{"compound": "rhombohedral bismuth ferrite", "system": "ε_biax = -4.5% in the (0001) plane", "method": "RPBE", "remark": "not the ground state", "density of states within about 0.2 eV of the Fermi energy [states/eV per atom]": 0.568, "DOS spin polarization near EF [%]": -61.61, "maximum spin magnetic moment on a single atom [μB]": 2.873, "experimental value": "unstrained BiFeO3 (perovskite, R3c): ordered moment 3.7 μB (for Fe, neutron diffraction)"}
{"compound": "33R-silicon carbide", "method": "GFN1-xTB (tight binding)", "atomic volume [A^3/atom]": 11.3, "experimental value": "SiC (P3m1): volume 10.34 Å³/atom (diffraction)"}